hexagonal CdS
functional: PET-MAD-S 1.6 (machine-learned potential)
mean atomic volume: 25.4 Å^3/atom
expt.: volume 25.12 Å³/atom (diffraction)

tin chloride (SnCl3) [R-3, No. 148]
functional: LDA
mean atomic volume: 30.4 Å^3/atom

O2 Sc3 Se1 [Immm, No. 71]
functional: HSE
mean atomic volume: 14.2 Å^3/atom

magnesium zinc oxide (Mg2ZnO3) [P21/m, No. 11]
functional: HSE
mean atomic volume: 9.4 Å^3/atom

As1 B4 P1 Sb2 [Pmm2, No. 25]
functional: SevenNet-l3i5 (machine-learned potential)
mean atomic volume: 15.3 Å^3/atom

InGaTe3 [Cmc21]
functional: LDA
mean atomic volume: 30.9 Å^3/atom

cubic Na3Sb [Fm-3m], -0.5% uniaxial strain along [001]
functional: LDA
mean atomic volume: 24.4 Å^3/atom
expt.: unstrained Na3Sb (P63/mmc): volume 29.48 Å³/atom (diffraction)

WMoSi2 [P21/m]
functional: PET-OMat-S (machine-learned potential)
mean atomic volume: 14.3 Å^3/atom

scandium copper silicide (ScCuSi) [P63/mmc, No. 194], -1.6% biaxial strain in the (0001) plane
functional: LDA
mean atomic volume: 14.8 Å^3/atom

yttrium molybdenum nitride (YMoN3) [Cmcm, No. 63]
functional: AM05
mean atomic volume: 13.2 Å^3/atom

lanthanum nickel germanide (La2NiGe3) [Pmm2, No. 25]
functional: HSEsol
mean atomic volume: 21.5 Å^3/atom

TiFe2Co2Au [Imm2], +2% biaxial strain in the (001) plane
functional: EAM (force field)
mean atomic volume: 13.4 Å^3/atom

copper zinc chloride (CuZnCl3) [Cmc21, No. 36]
functional: rVV10
mean atomic volume: 22.2 Å^3/atom

LiZnP [Cmc21]
functional: r²SCAN
mean atomic volume: 15.0 Å^3/atom
expt.: LiZnP (F-43m): volume 16.08 Å³/atom (diffraction)

C1 F1 La1 O3 [P-62m, No. 189]
functional: LDA
mean atomic volume: 11.9 Å^3/atom

lutetium lithium oxide (LuLiO2) [P63/mmc, No. 194]
functional: GGA-PBEsol
mean atomic volume: 14.0 Å^3/atom

AlSnCu intermetallic [Ima2, No. 46]
functional: GGA-PBEsol
mean atomic volume: 17.1 Å^3/atom

RuIn3 [P42/mnm], +0.8% uniaxial strain along [110]
functional: rMS-RPBEl
mean atomic volume: 22.6 Å^3/atom

barium lanthanum niobium oxide (BaLaNb2O6) [P4/mmm, No. 123]
functional: optPBE-vdW
mean atomic volume: 13.8 Å^3/atom

Sr2RhZn intermetallic [Amm2, No. 38]
functional: PET-MAD-S 1.6 (machine-learned potential)
mean atomic volume: 27.9 Å^3/atom

FePt2Ni intermetallic [P4/mmm, No. 123], +0.5% biaxial strain in the (001) plane
functional: HSE
mean atomic volume: 13.8 Å^3/atom

hafnium tungsten silicide (HfWSi) [P4/nmm, No. 129]
functional: PET-OMat-S (machine-learned potential)
mean atomic volume: 17.1 Å^3/atom

RhPt intermetallic [R-3m, No. 166]
functional: GGA-PBEsol
mean atomic volume: 14.3 Å^3/atom

Li2AgAuZrS4 [I222]
functional: LDA
mean atomic volume: 20.5 Å^3/atom

Sr2IrPtIn4 intermetallic [Amm2, No. 38]
functional: PET-OMat-S (machine-learned potential)
mean atomic volume: 25.0 Å^3/atom

lanthanum lutetium tungsten oxide (LaLu5WO12) [P1, No. 1]
functional: r²SCAN
mean atomic volume: 13.3 Å^3/atom

Ba1 Cu1 Li1 O4 Sr1 [Pmmm, No. 47]
functional: HSEsol
mean atomic volume: 13.7 Å^3/atom

Pt2 Se7 Te1 Zr2 [P3m1, No. 156]
functional: rVV10
mean atomic volume: 24.7 Å^3/atom

NbPtNi4 intermetallic [F-43m, No. 216]
functional: r²SCAN
mean atomic volume: 12.1 Å^3/atom

ZrPtPd2 intermetallic [P4/mmm, No. 123]
functional: SCAN
mean atomic volume: 15.8 Å^3/atom

Nb3V3Ir2 intermetallic [R32, No. 155]
functional: r2SCAN+SOC
mean atomic volume: 15.3 Å^3/atom

MgLa2Al [P4/mmm]
functional: r2SCAN+rVV10
mean atomic volume: 29.2 Å^3/atom